{"formula": "LiWO₃", "sg": "R3c, No. 161", "xc": "hybrid DFT (HSE06)", "computed band gap [eV]": 0.0}
{"formula": "Zn₂Mo₃O₈", "sg": "P6₃mc, No. 186", "measured": "band gap = 1.75 eV (polar hexagonal A2Mo3O8 (kamiokite type), single crystal, optical transmittance)", "xc": "hybrid DFT (HSE06)", "computed band gap [eV]": 3.0}
{"formula": "Bi₇Ta₃O₁₈", "sg": "P1, No. 1", "xc": "GW (G0W0@HSE06)", "computed band gap [eV]": 4.2}
{"formula": "AlPO₄", "sg": "P2₁, No. 4", "measured": "AlPO4 (phase not stated): optical gap = 8.1 eV", "xc": "evGW0", "computed band gap [eV]": 10.0}
{"formula": "Zn₃P₂S₈", "sg": "P4̄n2, No. 118", "measured": "band gap = 3.12 eV (optical)", "xc": "hybrid DFT (HSE06)", "computed band gap [eV]": 3.6}
{"formula": "Li₂MnB₅O₁₀", "sg": "P2₁/c, No. 14", "xc": "r2SCAN+U", "computed band gap [eV]": 2.3}
{"formula": "In₃GaO₆", "sg": "Ia3̄, No. 206", "xc": "hybrid DFT (HSE06)", "computed band gap [eV]": 2.8}
{"formula": "La3MnFeSe7", "sg": "P63", "xc": "hybrid DFT (HSE06)", "computed band gap [eV]": 1.9}
{"formula": "orthorhombic TeF₆", "xc": "r2SCAN+rVV10", "computed band gap [eV]": 5.6}
{"formula": "BaLa3MgAlO8", "sg": "Amm2", "xc": "hybrid DFT (HSE06)", "computed band gap [eV]": 4.0}
{"formula": "Sb2O3", "sg": "Fd-3m", "measured": "optical gap = 4.0 eV (roughly, for indirect transitions, at an unstated temperature, by optical measurements)", "xc": "hybrid DFT (HSE06)", "computed band gap [eV]": 4.3}
{"formula": "Mn₂SbO₂(AsO₄)", "sg": "Pnma, No. 62", "xc": "r2SCAN+U", "computed band gap [eV]": 2.6}